DFT results

Compound; Space group; System; experiment; Method; Remark; Result
La2Rh4P3; I-4m2; -; -; r²SCAN; -; atomic volume 17.9 Å^3/atom
Rb2TaNbO6; P4mm; -; -; r²SCAN; -; net magnetization 0.00 μB/atom
LiBaF3; Pm-3m; -; -; r2SCAN0; -; E_form -3.88 eV per atom
SrMnO2; Cmcm; double counting: following, kelvin: 600; -; PBEsol+DMFT at 600 K; -; proportion of states on the magnetic ions at that gap's poorer edge 51 %
LuCrF5; P4/m; -; -; r2SCAN+U; -; atomic volume 19.8 Å^3/atom
RbTlW2O8; P-3m1; -; -; HSE; -; "calculated direct gap E_g^dir 4.95 eV; density 5.41 g cm⁻³; signed distance to the hull of all other phases (positive above) 6 meV per atom"
ferric titanate; P-1; -; Fe2TiO5 (C2/c): volume 10.43 Å³/atom (diffraction); r2SCAN+U; -; atomic volume 10.5 Å^3/atom
NiSbF8; C2/m; -; -; r2SCAN+U; -; "maximum on-site magnetic moment 1.03 μ_B; net magnetization 0.09 T; energy of the lowest non-ferromagnetic order relative to the ferromagnetic state -0.1 meV per magnetic atom"
CrTi2O6; C2/m; -; -; r2SCAN+U+rVV10; the magnetic order is undecided; "maximum on-site magnetic moment 1.73 μ_B; net magnetization 0.25 T; energy of the lowest non-ferromagnetic order relative to the ferromagnetic state 0.0 meV per magnetic atom"
LiF3; I-4m2; -; -; GGA-PBE; -; "density 2.17 g cm⁻³; signed distance to the hull of all other phases (positive above) 78 meV per atom; cohesive energy (E_coh) 2.67 eV per atom"
spinel cobalt orthotitanate; Fd-3m; -; density 5.1 g/cm³; HSE; -; "calculated direct gap E_g^dir 3.36 eV; density 5.10 g cm⁻³"
Mn8FeH; I4/mmm; -; -; r²SCAN; -; net magnetization 0.00 μB/atom
TlCrCl3; Cc; -; -; r2SCAN+U+rVV10; -; "maximum on-site magnetic moment 3.43 μ_B; net magnetization 0.00 T; energy of the lowest non-ferromagnetic order relative to the ferromagnetic state -17 meV per magnetic atom"
Rb2MgNiCl6; P-3m1; -; -; r2SCAN+rVV10; -; net magnetization 0.00 μB/atom
KSnAs; P63mc; -; volume 31.13 Å³/atom (diffraction); r2SCAN+rVV10; -; atomic volume 31.0 Å^3/atom
BaGeF4; C2/m; -; -; r2SCAN+rVV10; -; "density 4.90 g cm⁻³; signed distance to the hull of all other phases (positive above) 44 meV per atom; cohesive energy (E_coh) 4.93 eV per atom"
K2Be2O3; I213; -; -; r²SCAN; -; net magnetization 0.00 μB/atom
BaZnPH; P4/nmm; -; -; DD-r2SCANH with spin-orbit coupling; -; calculated E_g 1.35 eV
LiCo(CO3)2; R-3; -; -; r²SCAN; -; atomic volume 8.5 Å^3/atom
LiCu(BF4)F2; Ama2; -; -; r²SCAN; the magnetic order is undecided; "maximum on-site magnetic moment 0.75 μ_B; net magnetization 0.09 T; energy of the lowest non-ferromagnetic order relative to the ferromagnetic state 0.0 meV per magnetic atom"
GdCu2Sn2; P4/nmm; -; -; r²SCAN; -; E_form -0.37 eV per atom
NaBaTa2O6; P4/mmm; -; -; r²SCAN; -; E_form -3.03 eV per atom
Y3Au2Ga9; Immm; -; -; r²SCAN; -; net magnetization 0.00 μB/atom
Cs2LiInF6; Fm-3m; -; -; r²SCAN; -; net magnetization 0.00 μB/atom